At the DFT (PBEsol) level, CaMgSi (Pnma) shows a volume of 22.3 Å³ per atom. In experiments on CaMgSi (Pnma), the volume is 22.93 Å³/atom (296 K, diffraction).
According to r2SCAN meta-GGA, the (110) surface plane of zinc-blende SnC (F-43m) (9.0 Å film with H-terminated surfaces) has an electron affinity of 2.73 eV.
At the HSE03 level, monoclinic HfO₂ (P2₁/c) shows a computed band gap of 5.29 eV. In experiments on it, the band gap is 5.7 eV (monoclinic).
At the DFT-LDA level, neutral V_Se in MgPbSeTe (R3m) (28 atoms per supercell) shows a computed widest gap near the Fermi level of 0.600 eV and a computed gap between filled and empty levels of 0.600 eV.